First-principles data

Calculations on Hf₄C₃N (No. 221) with DFT (LDA) yield a formation enthalpy of -1.38 eV atom⁻¹.
Calculations on a sheet of Bi2Te3 (R-3m) (1 layer) with SevenNet-0+D3(BJ) (machine-learned potential) yield a formation enthalpy of -0.17 eV atom⁻¹.
Calculations on InGa₃Se₂S₂ (No. 6) with SevenNet-0+D3(BJ) (machine-learned potential) yield a formation enthalpy of -0.62 eV atom⁻¹.
With DFT-PBE, we obtain for mohite (dicopper tin trisulfide) (remark: doubtful: it includes the strain energy of another functional's geometry) a formation enthalpy of -0.31 eV atom⁻¹. Experiment gives it a formation enthalpy of -264 kJ/mol, or -0.456 eV per atom (from its formation enthalpy from sulphides).
Calculations on Nb4S3Se4Te (Cm) with r²SCAN+D3(BJ) yield a formation enthalpy of -1.03 eV atom⁻¹.
With SevenNet-0 (machine-learned potential), we obtain for B1 zirconium carbide a formation enthalpy of -0.86 eV atom⁻¹. Experimentally, ZrC (Fm-3m) has a formation enthalpy of -47.7 kcal/mol (cubic).
Calculations on Ta₃Nb₃Ga₄ (No. 38) with PET-OMat-S (machine-learned potential) yield a formation enthalpy of -0.30 eV atom⁻¹.
With MS2, we obtain for CZTS (No. 82) (remark: doubtful: it includes the strain energy of another functional's geometry) a formation enthalpy of -0.43 eV atom⁻¹. In the lab, it shows a formation enthalpy of -468 kJ/mol, or -0.606 eV per atom (at 298 K, by reaction calorimetry from simple sulphides).
With PET-OMAD-S (machine-learned potential), we obtain for CuGaSSe (Cc) a formation enthalpy of -0.53 eV atom⁻¹.
With DFT-PBEsol, we obtain for ScAl2N3 (Cc) (remark: doubtful: it includes the strain energy of another functional's geometry) a formation enthalpy of -1.56 eV atom⁻¹.
Calculations on Ge₃Sn₅ (No. 8) with SevenNet-l3i5 (machine-learned potential) yield a formation enthalpy of 0.03 eV atom⁻¹.
Calculations on Al2InGaO6 (R3) with DFT-PBEsol yield a formation enthalpy of -2.40 eV atom⁻¹.
Calculations on SnBiSbS₄ (No. 160) with rev-vdW-DF2 yield a formation enthalpy of -0.45 eV atom⁻¹.
With DFT-PBEsol, we obtain for Hf₆O (No. 163) a formation enthalpy of -0.83 eV atom⁻¹.
Calculations on a two-dimensional structure of boron nitride (No. 187) (1 layer) with r²SCAN+rVV10 yield a formation enthalpy of -1.39 eV atom⁻¹.
Calculations on HfSTe (P3m1) with PET-OMat-S (machine-learned potential) (remark: doubtful: it includes the strain energy of another functional's geometry) yield a formation enthalpy of -1.18 eV atom⁻¹.